First-principles data

At the LDA level, CuNiInSb (space group P2_1, No. 4) (superlattice with 2/2 periodicity) shows a ΔHf of -0.1 eV/atom.
At the PBE level, Al2AsP (space group Pmmn, No. 59) (superlattice with 4/4 periodicity) shows a ΔHf of -0.3 eV/atom.
At the MACE-MPA-0 (machine-learned potential) level, CoCuAs2P2 (space group P1, No. 1) (superlattice with 4/4 periodicity) (remark: doubtful: it relaxed to a cell whose proportions differ from the given one's by over 8%) shows a ΔHf of -0.1 eV/atom.
According to PBE+D3(BJ), a sheet of Sb2SeTe2 (two layers, parallel, Te over Te) has a calculated band-gap energy of 0.4 eV.
According to AM05, LiNbNCl (space group P-6m2, No. 187) has a calculated band-gap energy of 0.0 eV.
According to PBEsol, Y2TaNbO8 (space group P-1) (2 + 2 superlattice) has a hole effective mass (harmonic mean over directions) of 1.775 m_0.
According to LDA, a sheet of WSeTe (parallel-stacked bilayer, Te on top of Se) has a calculated band-gap energy of 0.8 eV.
According to PBEsol, ZrNiGe half-Heusler has a K0 of 152 GPa.
At the PBE level, Ta2NbN3 (space group P-62m, No. 189) shows a D(E) averaged from about 0.4 eV below to about 0.4 eV above EF of 0.077 states/eV per atom.
According to HSE06, SnGe3S2Se2 (space group Pm, No. 6) has a calculated band-gap energy of 1.3 eV.
According to MACE-MPA-0 (machine-learned potential), EuCd2SbAs (space group P3m1, No. 156) (superlattice with 1/1 periodicity) has a ΔHf of -0.6 eV/atom.
At the PBE level, InSn (space group P4/mmm, No. 123) (superlattice with 3/3 periodicity) shows a volume of 28 A^3/atom.
According to PET-OMat-S (machine-learned potential), TiVCrN3 (space group P-3m1, No. 164) has a volume of 9 A^3/atom.
According to PBE, HfTaZr2Nb2N6 (space group P3m1) (2 + 2 superlattice) has a D(E) averaged from about 0.4 eV below to about 0.4 eV above EF of 0.381 states/eV per atom.
According to PBE+D3(BJ), a sheet of CuI (two layers, turned 180°, I over I) has a CBM depth below vacuum of 2.8 eV.
At the LDA (VWN) level, NbWSe2S2 (space group P-6m2, No. 187) (superlattice with 2/2 periodicity) (remark: doubtful) shows a D(E) averaged from about 0.4 eV below to about 0.4 eV above EF of 0.415 states/eV per atom.
According to PBEsol, InAlSb2 (space group R3m, No. 160) has a volume of 32 A^3/atom.
According to LDA, a sheet of TiSSe (parallel-stacked bilayer, S on top of Ti) (remark: doubtful) has a work function φ of 5.7 eV.
According to SevenNet-l3i5 (machine-learned potential), SrScSi4 (space group I-4m2, No. 119) has a maximum phonon frequency at Γ (simulation cell) of 462.2 cm-1.
According to SCAN, half-Heusler MgCuSn has a volume of 19 A^3/atom. In the lab, MgCuSn (F-43m) shows a volume of 20.09 Å³/atom (diffraction).
At the WC level, HfTiCN (space group Pm, No. 6) (superlattice with 2/2 periodicity) shows a ΔHf of -1.6 eV/atom.
At the SevenNet-0 (machine-learned potential) level, CoNiAsP (space group P3m1, No. 156) (superlattice with 1/1 periodicity) shows a Debye characteristic temperature from elastic data of 278.1 K.
At the r²SCAN level, Ni2SSe (space group P-6m2) shows a volume of 14 A^3/atom.
At the LDA level, IrPt (space group R-3m, No. 166) (superlattice with 1/1 periodicity) shows a calculated band-gap energy of 0.0 eV.
At the r²SCAN level, Mg3Zn3S2Se4 (space group Pmn2_1, No. 31) (superlattice with 2/2 periodicity) shows a volume of 23 A^3/atom.
At the PET-MAD-S 1.6 (machine-learned potential) level, HfWN2 (space group P-6m2, No. 187) shows a volume of 11 A^3/atom.
At the PBE+D3(BJ) level, a sheet of VTeSe (two layers, parallel, Se over a hollow) (remark: doubtful) shows a work function φ of 4.8 eV.
According to PBE, ZnHg2STe2 (space group P3m1, No. 156) has a volume of 31 A^3/atom.
According to PBE, MgCdGe2As4 (space group P222_1, No. 17) (superlattice with 2/2 periodicity) has a volume of 26 A^3/atom.
According to PBE+D3(BJ), Mo2S2TeSe (space group R3m, No. 160) (superlattice with 2/2 periodicity) has a K0 of 60 GPa.
According to LAK, C15 SrPt2 (remark: doubtful) has a D(E) averaged from about 0.4 eV below to about 0.4 eV above EF of 0.509 states/eV per atom.
At the PBE level, a sheet of platinic oxide (bilayer, one layer rotated by 180°, O directly above O) shows a calculated smallest direct gap of 1.984 eV.